First-principles data

When Ti2ZrTaSi4 (space group Pm, No. 6) is calculated with MACE-MPA-0 (machine-learned potential), the shear modulus (Hill average) is 92.53 GPa, the Young's modulus (Hill average) is 231.5 GPa, the Poisson's ratio (Hill average) is 0.251, the longitudinal speed of sound in a polycrystal is 6.615 km/s, the transverse speed of sound in a polycrystal is 3.813 km/s and the elastic Debye temperature is 503.8 K. When GaBAsSb (space group P3m1, No. 156) is calculated with SevenNet-l3i5 (machine-learned potential) (remark: doubtful: the cell is unstable against strain in DFT), the shear modulus (Hill average) is 17.70 GPa, the Young's modulus (Hill average) is 48.34 GPa, the elastic constant C11 is 105.6 GPa, the elastic constant C12 is 60.59 GPa, the elastic constant C13 is 41.36 GPa and the elastic constant C33 is 67.53 GPa. We ran PET-OMat-S (machine-learned potential) on β1-AlCu3 (space group Fm-3m, No. 225) and found that its shear modulus (Hill average) is 40.28 GPa, its Young's modulus (Hill average) is 109.7 GPa, its elastic constant C11 is 141.4 GPa, its elastic constant C12 is 128.0 GPa, its elastic constant C44 is 104.3 GPa and its Poisson's ratio (Hill average) is 0.362. When AlCu3 (bcc, Im-3m) is measured, the Young's modulus is 81.4 GPa (polycrystal, 873 K). We ran SevenNet-0 (machine-learned potential) on Co3Rh3WTi (space group P-4m2, No. 115) and found that its shear modulus (Hill average) is 48.51 GPa, its Young's modulus (Hill average) is 135.1 GPa, its elastic constant C11 is 232.9 GPa, its elastic constant C12 is 200.6 GPa, its elastic constant C13 is 183.0 GPa and its elastic constant C33 is 279.1 GPa. We ran MACE-MPA-0 (machine-learned potential) on Al2BiLaO6 (space group P4/mmm, No. 123) and found that its shear modulus (Hill average) is 113.7 GPa, its Young's modulus (Hill average) is 286.2 GPa, its elastic constant C11 is 316.0 GPa, its elastic constant C12 is 137.1 GPa, its elastic constant C13 is 137.7 GPa and its elastic constant C33 is 316.4 GPa. We ran PBE+D3(BJ) on Se (space group P3_121, No. 152) and found that its shear modulus (Hill average) is 18.96 GPa, its Young's modulus (Hill average) is 46.25 GPa, its elastic constant C11 is 35.65 GPa, its elastic constant C12 is 9.31 GPa and its elastic constant C13 is 26.79 GPa. Measurements on Se (P3121) find a shear modulus of 9 GPa, a Young's modulus of 23.4 GPa (trigonal, isotropic value calculated from elastic data), a C11 of 18.7 GPa (hexagonal, single crystal, 300 K), a C12 of 7.1 GPa (hexagonal, single crystal, 300 K) and a C13 of 20.2 GPa (at room temperature, on a single crystal). When Ni4Pd4CoFe3 (space group Pmm2, No. 25) is calculated with MACE-MPA-0 (machine-learned potential), the shear modulus (Hill average) is 83.01 GPa, the Young's modulus (Hill average) is 216.1 GPa, the Poisson's ratio (Hill average) is 0.301, the longitudinal speed of sound in a polycrystal is 5.540 km/s, the transverse speed of sound in a polycrystal is 2.954 km/s and the elastic Debye temperature is 418.9 K. We ran DFT (PBEsol) on CuNaS (space group P4/nmm, No. 129) (on the lattice of NaCuSe) and found that its shear modulus (Hill average) is 15.99 GPa, its Young's modulus (Hill average) is 37.92 GPa, its elastic constant C11 is 63.96 GPa, its elastic constant C12 is 7.83 GPa, its elastic constant C13 is 10.94 GPa and its elastic constant C33 is 19.44 GPa. When Ba2PbGeO6 (space group P4/mmm) is calculated with MACE-MPA-0 (machine-learned potential), the shear modulus (Hill average) is 69.64 GPa, the Young's modulus (Hill average) is 174.7 GPa, the elastic constant C11 is 227.1 GPa, the elastic constant C12 is 64.48 GPa, the elastic constant C13 is 72.15 GPa and the elastic constant C33 is 197.3 GPa. We ran MACE-MPA-0 (machine-learned potential) on GaRbTe2 (space group P6_3/mmc, No. 194) and found that its shear modulus (Hill average) is 13.73 GPa, its Young's modulus (Hill average) is 35.29 GPa, its elastic constant C11 is 42.24 GPa, its elastic constant C12 is 21.91 GPa, its elastic constant C13 is 14.98 GPa and its elastic constant C33 is 58.56 GPa. We ran PET-OMat-S (machine-learned potential) on ZrMo2CN2 (space group I4/mmm, No. 139) and found that its shear modulus (Hill average) is 102.0 GPa, its Young's modulus (Hill average) is 270.7 GPa, its elastic constant C11 is 368.2 GPa, its elastic constant C12 is 273.5 GPa, its elastic constant C13 is 123.5 GPa and its elastic constant C33 is 580.1 GPa. We ran PET-OMat-S (machine-learned potential) on AlIn4N3Sb2 (space group Cm, No. 8) (remark: doubtful: it relaxed to a cell whose proportions differ from the given one's by over 8%) and found that its shear modulus (Hill average) is 19.41 GPa and its Young's modulus (Hill average) is 50.51 GPa. When Bi3AlGa2 (space group P6_3mc, No. 186) is calculated with PET-OMat-S (machine-learned potential), the shear modulus (Hill average) is 19.45 GPa, the Young's modulus (Hill average) is 49.48 GPa, the elastic constant C11 is 63.34 GPa, the elastic constant C12 is 25.11 GPa, the elastic constant C13 is 18.43 GPa and the elastic constant C33 is 74.90 GPa. We ran Stillinger-Weber (force field) on ordered ZnS0.5Se0.5 (space group P3m1, No. 156) and found that its shear modulus (Hill average) is 30.43 GPa, its Young's modulus (Hill average) is 81.17 GPa, its elastic constant C11 is 124.1 GPa, its elastic constant C12 is 61.80 GPa, its elastic constant C13 is 57.82 GPa and its elastic constant C33 is 128.7 GPa. We ran MACE-MPA-0 (machine-learned potential) on Co2RuPdSi8 (space group Pmm2) and found that its shear modulus (Hill average) is 22.20 GPa and its Young's modulus (Hill average) is 63.69 GPa. We ran MACE-MPA-0+D3(BJ) (machine-learned potential) on rock-salt RbI (space group Fm-3m, No. 225) (at 1 GPa) and found that its shear modulus (Hill average) is 6.27 GPa, its Young's modulus (Hill average) is 16.73 GPa and its enthalpy relative to the P63/mmc structure is -30.61 meV/atom. Experimentally, RbI (NaCl structure, Fm-3m) at ambient pressure has a Young's modulus of 13.04 GPa (polycrystal, 298 K, Voigt-Reuss-Hill average of single-crystal constants, from single-crystal elastic constants). Experimentally, RbI (rock salt, Fm-3m) at ambient pressure has a shear modulus of 5.02 GPa (300 K, Hill average of measured single-crystal constants, ultrasonic pulse). When ordered ScTa0.5Nb0.5O4 (space group P2, No. 3) is calculated with SevenNet-0 (machine-learned potential), the shear modulus (Hill average) is 60.70 GPa, the Young's modulus (Hill average) is 162.2 GPa, the Poisson's ratio (Hill average) is 0.336, the longitudinal speed of sound in a polycrystal is 6.597 km/s, the transverse speed of sound in a polycrystal is 3.277 km/s and the elastic Debye temperature is 477.7 K. We ran GFN1-xTB (tight binding) on Sn4Ge7Si (space group P3m1) and found that its shear modulus (Hill average) is 17.12 GPa, its Young's modulus (Hill average) is 46.96 GPa, its elastic constant C11 is 79.72 GPa, its elastic constant C12 is 49.29 GPa, its elastic constant C13 is 45.81 GPa and its elastic constant C33 is 113.6 GPa. We ran PBEsol+D3(BJ) on γ-InSe and found that its shear modulus (Hill average) is 17.38 GPa, its Young's modulus (Hill average) is 44.65 GPa, its elastic constant C11 is 68.64 GPa, its elastic constant C12 is 24.57 GPa and its elastic constant C13 is 19.77 GPa. When Al11RuTa4 (space group C222, No. 21) is calculated with MACE-MPA-0 (machine-learned potential), the shear modulus (Hill average) is 88.49 GPa and the Young's modulus (Hill average) is 226.9 GPa. We ran PET-OMat-S (machine-learned potential) on Ru3PtGeSi3 (space group Pm, No. 6) and found that its shear modulus (Hill average) is 91.88 GPa and its Young's modulus (Hill average) is 238.4 GPa. When MnFeCo6 (space group P4/mmm) is calculated with MACE-MPA-0 (machine-learned potential), the shear modulus (Hill average) is 63.83 GPa, the Young's modulus (Hill average) is 166.9 GPa, the elastic constant C11 is 183.9 GPa, the elastic constant C12 is 123.6 GPa, the elastic constant C13 is 127.6 GPa and the elastic constant C33 is 174.0 GPa. We ran optB88-vdW on ordered SnSe0.75S0.25 (space group Pm-3m, No. 221) (on the lattice of Pb4Se3S) and found that its shear modulus (Hill average) is 25.98 GPa, its Young's modulus (Hill average) is 64.00 GPa, its elastic constant C11 is 97.15 GPa, its elastic constant C12 is 11.11 GPa, its elastic constant C44 is 18.30 GPa and its Poisson's ratio (Hill average) is 0.232. When 1T-SnSSe is calculated with PET-OMat-S+D3(BJ) (machine-learned potential), the shear modulus (Hill average) is 19.98 GPa, the Young's modulus (Hill average) is 50.52 GPa, the elastic constant C11 is 112.0 GPa, the elastic constant C12 is 31.27 GPa, the elastic constant C13 is 15.62 GPa and the elastic constant C33 is 32.96 GPa.